tetragonal Ag₂KPS₄ (space group I4̄2m, #121), P = 2 GPa by GGA-PBEsol -> lowest optical phonon at the zone centre (negative if imaginary) 21.74 cm⁻¹, mean electronic relative permittivity 6.499, long-wavelength refractive index (mean over directions) 2.549
rhombohedral Sb₂Te₃ (space group R3̄m, #166), +3% (0001) biaxial strain by PET-MAD-S 1.6+D3(BJ) (machine-learned potential) -> lowest optical phonon at the zone centre (negative if imaginary) 50.05 cm⁻¹
HfZrGe2O8 (space group I-4) by SevenNet-l3i5+D3(BJ) (machine-learned potential) -> lowest optical phonon at the zone centre (negative if imaginary) 142.1 cm⁻¹
cubic TaAlMg₂O₆ (space group Fm3̄m, #225) by AM05 -> lowest optical phonon at the zone centre (negative if imaginary) -303.3 cm⁻¹
cubic GaP, shear strain of +3% between the [110] and [001] directions by PBEsol+D3(BJ) -> lowest optical phonon at the zone centre (negative if imaginary) 372.4 cm⁻¹
cubic Si₃Ge₅ (space group P4̄3m, #215), +0.5% (001) biaxial strain by LDA -> lowest optical phonon at the zone centre (negative if imaginary) 89.89 cm⁻¹
Pb3MgNb2O9 (space group P-3m1) by GGA-PBE -> lowest optical phonon at the zone centre (negative if imaginary) -100.5 cm⁻¹
orthorhombic BN (space group Fmm2, #42) by rev-vdW-DF2 -> lowest optical phonon at the zone centre (negative if imaginary) 744.8 cm⁻¹
rutile SnO₂, -2% (110) biaxial strain by r²SCAN -> lowest optical phonon at the zone centre (negative if imaginary) 85.13 cm⁻¹
chromatite (CrCaO₄) by GGA-PBE -> lowest optical phonon at the zone centre (negative if imaginary) 76.35 cm⁻¹, mean electronic relative permittivity 3.553, long-wavelength refractive index (mean over directions) 1.885, birefringence (extraordinary less ordinary index) 0.116
TaSe₂, two-dimensional structure, uniaxial strain εxx = +1.5%, x ∥ shortest lattice vector by LDA -> lowest optical phonon at the zone centre (negative if imaginary) 134.9 cm⁻¹
4H-SiC (space group P6₃mc, #186), ε_[0001] = -0.8%, uniaxial by GGA-PBEsol -> lowest optical phonon at the zone centre (negative if imaginary) 188.6 cm⁻¹, mean electronic relative permittivity 7.190 [experimental value: unstrained SiC (4-layer polytype, P63mc): electronic permittivity 6.78 (along c, fit to measured refractive indices)]